DFT results

| compound | space group | system | expt. | method | computed band gap [eV] |
|---|---|---|---|---|---|
| rhombohedral MgCdZnSe₃ | R3m | constrained to the MgCdZnS₃ lattice | - | DFT-HSE06 | 2.55 |
| rock-salt AlN | - | - | AlN (P63mc): band gap 6.0 eV (direct) | TM | 4.89 |
| LiFePb2O6 | R3 | - | - | optPBE-vdW | 0.00 |
| tetragonal RbIn₄I₅ | I4/m | +1.5% (001) biaxial strain | - | DFT-r2SCAN | 2.11 |
| rhombohedral Sn₂TiSiO₆ | R3 | constrained to the Sn₂HfSiO₆ lattice | - | optB86b-vdW | 1.31 |
| BiSbSeTe2 | P2/m | - | - | r2SCAN0 | 1.12 |
| tetragonal Zn₄SSeTe₂ | I-42m | - | - | DFT-r2SCAN | 1.47 |
| orthorhombic Zr₂ZnIn | Cmmm | - | - | DFT-HSE06 | 0.00 |
| tetragonal Zn₄S₃Se | P-4m2 | pressure: 16 GPa | - | DFT (LDA) | 2.34 |
| monoclinic LaHf₂Zn₃In₆ | C2/m | - | - | DFT-PBEsol | 0.00 |
| AgInSnSe4 | I-4 | - | AgInSnSe4 (tetragonal): band gap 0.94 eV | DFT-HSE06 | 1.69 |
| BaPd2P2 | P4/mmm | on the lattice of CaPd2P2 | - | HSE03+SOC | 0.00 |
| cubic ZnLaYAl | F-43m | - | - | AM05 | 0.00 |
| trigonal Sc₂HfIr₂ | P-3m1 | uniaxial [11-20] strain of +0.75% | - | HSE12s | 0.00 |
| rhombohedral SnGeBi₂S₅ | R3m | - | - | vdW-DF3-opt1 | 0.00 |
| rhombohedral CdZn₃Se₂Te₂ | R3m | [11-20] axis strained by +2.25%, remaining dimensions unchanged | - | DSH | 1.15 |
| cubic SrGeO₃ | Pm-3m | - | band gap 2.8 eV (cubic perovskite) | DFT-HSE06 | 2.08 |
| Cu2SiO3 | Cmc21 | +1.6% biaxial strain in the (100) plane | - | PBEsol+D3 | 1.07 |
| TiV2Sn | Ama2 | - | - | HSE03 | 0.00 |
| trigonal MgZn₃O₄ | P3m1 | uniaxial [0001] strain of +0.75% | Mg0.25Zn0.75O (alloy, wurtzite, P63mc): band gap 3.8 eV (film, 300 K, optical absorption) | WC | 1.29 |
| monoclinic Be₂Hg₄TeSe₅ | Cm | -4.5% (001) biaxial strain | - | mBJ | 0.90 |
| TaO2H | R3m | - | - | DSH | 5.40 |
| tetragonal Hf₄RhAu | P4/mmm | - | - | TM | 0.00 |
| trigonal HfPtS₄ | P-3m1 | +2% (0001) biaxial strain | - | SCAN | 1.04 |